Formula & Symmetry & System & Theory & Remark & Result & experiment \\
\hline
wurtz-stannite Ag₂CdGeS₄ & - & (010) surface plane & r2SCAN meta-GGA & - & surface energy 0.21 J/m2 & - \\
tantalum(IV) selenide & Ama2, orthorhombic & - & r2SCAN+D4 & - & volume 23.5 Å³/atom & TaSe2 (P63/mmc): volume = 21.58 Å³/atom (diffraction) \\
Sm₂(O₂)(SeO₃)₂·2H₂O & P2₁/c, monoclinic & - & r2SCAN+rVV10 & 4f moments left out & magnetic moment 0.00 μB/atom & - \\
Sn2B2O7 & C2/m & - & r2SCAN meta-GGA & - & volume 9.8 Å³/atom & - \\
MgTiN₂ & P4/nmm, tetragonal & - & r2SCAN meta-GGA & - & magnetic moment 0.00 μB/atom & - \\
YPt₅Sb & R3̄, rhombohedral & - & r2SCAN meta-GGA & - & magnetic moment 0.00 μB/atom & - \\
CsLa₄Ta₅W₃O₂₈ & P1, triclinic & - & r2SCAN meta-GGA & - & calculated band gap 1.96 eV & - \\
FeTiN2 & I41/amd & - & r2SCAN meta-GGA & - & density 5.78 g/cm³; energy above competing phases 77 meV/atom; cohesive energy 5.72 eV/atom; states at Fermi level 0.31 per eV per atom & - \\
MgZnSi₂O₆ & R3, rhombohedral & - & TASK & - & calculated excess of the least direct gap over the band gap in TASK 0.13 eV & - \\
Sc₂HfPt₃SnSb₂ & Cmc2₁, orthorhombic & - & r2SCAN+rVV10 & - & formation energy -1.03 eV/atom & - \\
ZnPdO3 & R-3 & - & HSE06 hybrid DFT & - & calculated least direct gap 3.03 eV; calculated band gap with spin-orbit coupling 2.89 eV; density 6.91 g/cm³; energy above competing phases 73 meV/atom & - \\
Pt₃PbGe₂ & Cmcm, orthorhombic & - & r2SCAN meta-GGA & - & magnetic moment 0.00 μB/atom & - \\
Ca₂ThB₆C₆ & Pbam, orthorhombic & - & DFT (PBEsol) & - & formation energy -0.39 eV/atom & - \\
AuGa₂AlAs₂Te₂ & P4̄m2, tetragonal & - & r2SCAN+rVV10 & - & density 6.13 g/cm³; cohesive energy 3.43 eV/atom; states at Fermi level 0.003 per eV per atom & - \\
CuInMo₃O₈ & P6₃mc, hexagonal & - & the study of doping limits (r2SCAN, against HSE06's band edges) & - & n-type doping limit below the conduction-band bottom 0.66 eV & - \\
Sn₂SeS & P2₁/m, monoclinic & hydrogen interstitial (Hᵢ) & the study of a defect (r2SCAN+rVV10, against HSE06's band edges) & - & defect's formation energy in mid-gap, under the growth that favours it 1.54 eV & - \\
Ba4Ti2Nb4O13 & I4/mmm & no spin & r2SCAN meta-GGA & - & volume 13.9 Å³/atom & - \\
BiSbO4 & P-1 & - & r2SCAN meta-GGA & - & volume 13.4 Å³/atom & BiSbO4 (C2/c): volume = 12.86 Å³/atom (293 K, diffraction) \\
SrMg₂P₂ & P3̄m1, trigonal & - & the study of doping limits (r2SCAN, against HSE06's band edges) & - & p-type doping limit above the valence-band top -0.01 eV; n-type doping limit below the conduction-band bottom -0.54 eV; higher doping limit -0.01 eV & - \\
beta-bismuth tetratitanate & - & (010) surface plane & r2SCAN meta-GGA & - & surface energy 0.77 J/m2 & - \\
Hf₂Zr₂C₃ & C2/m, monoclinic & - & r2SCAN meta-GGA & - & calculated band gap 0.00 eV & - \\
Cs₂Zn₂BeTe₄ & Ibam, orthorhombic & - & r2SCAN meta-GGA & - & shear modulus 14 GPa; Young's modulus 34 GPa & - \\
MgCrVO4 & Imma & - & HSE06 hybrid DFT & - & calculated least direct gap 3.00 eV & - \\
PbBi & Cmcm & - & r2SCAN+rVV10 & - & magnetic moment 0.00 μB/atom & - \\
Ag2HgSnSe4 & Pmn21 & - & HSE06 hybrid DFT & - & calculated least direct gap 0.43 eV; calculated band gap with spin-orbit coupling 0.38 eV & - \\
PdZr₈P₄Se₈ & R3m, rhombohedral & - & r2SCAN meta-GGA & - & bulk modulus 56 GPa & - \\
AlV2Se4 & P21/m & - & r2SCAN+rVV10 & - & bulk modulus 47 GPa & - \\
Ba₃Pd₈Hg & R3m, rhombohedral & (101̄1) surface plane & r2SCAN meta-GGA & - & surface energy 0.92 J/m2 & - \\
SiTe2 & I-42d & B on Si's site & r2SCAN, against HSE06's band edges & - & defect's donor level, below the conduction-band bottom 2.02 eV; defect's acceptor level, above the valence-band top 1.01 eV; defect's deepest level, from the nearer band edge 1.01 eV & - \\
HgCd₇Te₈ & F4̄3m, cubic & - & HSE06 with spin-orbit coupling where it matters, at 300 K & - & density-of-states mass of the holes in HSE06 0.76 mₑ & - \\
barium monogermanide & P2₁/c, monoclinic & (100) surface plane & r2SCAN meta-GGA & - & ionization potential 1.76 eV & - \\
NaPbIrI₆ & P312, trigonal & - & r2SCAN meta-GGA & - & formation energy -0.63 eV/atom & - \\